Simulation summary

- AlSc<sub>3</sub>N<sub>4</sub> (space group C2/m, #12), (001) biaxial strain, ε<sub>∥</sub> = -2.4%, ε<sub>⊥</sub> = 0: r2SCAN calculated band gap E<sub>g</sub> 0.58 eV
- TiPdSi2 (space group P21/m): PBEsol calculated band gap E<sub>g</sub> 0.00 eV
- cubic BTO (space group Pm-3m, #221): r2SCAN0 calculated band gap E<sub>g</sub> 4.20 eV; vs expt.: band gap = 3.41 eV (thermal gap from high-temperature equilibrium conductivity (above 600 C), conductivity minimum vs PO2)
- CaMg2Bi2 (space group P-3m1), +3% uniaxial strain along [0001], other dimensions held: GW (G0W0 from PBE) calculated band gap E<sub>g</sub> 1.01 eV
- GeSi7 (space group Pm): r2SCAN+SOC calculated band gap E<sub>g</sub> 0.49 eV
- Zr2Nb3N5 (space group R-3m): HSE06 calculated band gap E<sub>g</sub> 0.00 eV
- Ni<sub>6</sub>PdFe (space group P4/mmm, #123): PBEsol calculated band gap E<sub>g</sub> 0.00 eV
- 2H-silver, -1.5% (11-20) biaxial strain: SCC-DFTB (tight binding) calculated band gap E<sub>g</sub> 0.00 eV; vs expt.: unstrained Ag (Fm-3m): band gap = 0 eV (a metal, no gap)
- SnS2, sheet, on the lattice of PtS2: HSE06@PBE calculated band gap E<sub>g</sub> 2.28 eV
- Hf2Zr2Se4Te3S, sheet, +2% uniaxial strain along a shortest lattice vector, other dimensions held: HSE06 (remark: doubtful: the step to a band edge, which was taken from another method's bands, may not hold here) calculated band gap E<sub>g</sub> 0.29 eV
- Ge<sub>3</sub>SiO<sub>8</sub> (space group Immm, #71): PBE0@PBE calculated band gap E<sub>g</sub> 4.93 eV
- ScLaMgO<sub>4</sub> (space group I4mm, #107): SCAN calculated band gap E<sub>g</sub> 3.22 eV
- Ni2PtCuAl2 (space group P-4m2), at 20 GPa: PBEsol calculated band gap E<sub>g</sub> 0.00 eV
- Hg<sub>2</sub>Cd<sub>3</sub>S<sub>3</sub>Se<sub>2</sub> (space group R3m, #160), -1.5% (0001) biaxial strain: HSE06+D3(BJ) calculated band gap E<sub>g</sub> 0.61 eV
- cubic gallium arsenide: GW (G0W0 from PBE) calculated band gap E<sub>g</sub> 1.35 eV; vs expt.: band gap = 1.4 eV (300 K)
- PtNb<sub>2</sub>S<sub>2</sub>Se<sub>4</sub> (space group P3m1, #156): rev-vdW-DF2 calculated band gap E<sub>g</sub> 0.00 eV